{"compound": "Mn₃Fe₄Co", "space_group": "C2/m", "system": "+2% strain along the [100] axis, no transverse cell relaxation", "method": "MEAM (force field)", "strain energy [meV/atom]": 4.232, "σ (uniaxial, tension positive) [GPa]": 5.603}
{"compound": "Pd6GeSi2", "space_group": "P-6", "method": "MACE-MPA-0 (machine-learned potential)", "volume [Å³ per atom]": 14.8}
{"compound": "HfMoCN", "space_group": "P3m1", "system": "-3.6% biaxial strain in the (0001) plane", "method": "optB86b-vdW", "DOS within ~0.2 eV of EF [states/eV per atom]": 0.807, "mean carrier speed at the Fermi energy [10⁵ m/s]": 2.901}
{"compound": "CuAu-ordered AlGaAs₂", "method": "PBEsol", "lattice constant a [Å]": 4.012, "lattice constant c [Å]": 5.669, "theoretical density [g/cc]": 4.487, "mean nearest-neighbour (NN) spacing [Å]": 2.456}
{"compound": "WMoN₂", "space_group": "P3m1", "system": "under biaxial strain of +1% in the (0001) plane", "method": "r²SCAN", "lattice constant a [Å]": 2.876, "lattice constant c [Å]": 22.89, "theoretical density [g/cc]": 12.46, "mean nearest-neighbour (NN) spacing [Å]": 2.166, "shortest N–neighbor distance in the first coordination shell [Å]": 2.133, "first-shell N bond distance (max.) [Å]": 2.265}
{"compound": "LuNaSSe", "space_group": "I41md", "system": "+0.5% uniaxial strain along [110]", "method": "PBE", "remark": "without LO-TO splitting", "highest-frequency Γ mode without LO–TO splitting [cm⁻¹]": 253}
{"compound": "delafossite cuprous aluminate", "space_group": "R3̄m", "system": "under biaxial strain of -1.6% in the (0001) plane", "experimental value": "unstrained CuAlO2 (delafossite 3R, R-3m): hole mass = 0.6 m_e (single crystal, in the basal plane, 300 K, ARPES)", "method": "PBE", "remark": "doubtful", "reciprocal of the direction-averaged inverse hole effective mass [m_e]": 1.854}
{"compound": "CoNiAs₂", "space_group": "P3̄m1", "method": "vdW-DF2", "DOS within ~0.2 eV of EF [states/eV per atom]": 0.851, "mean carrier speed at the Fermi energy [10⁵ m/s]": 3.803}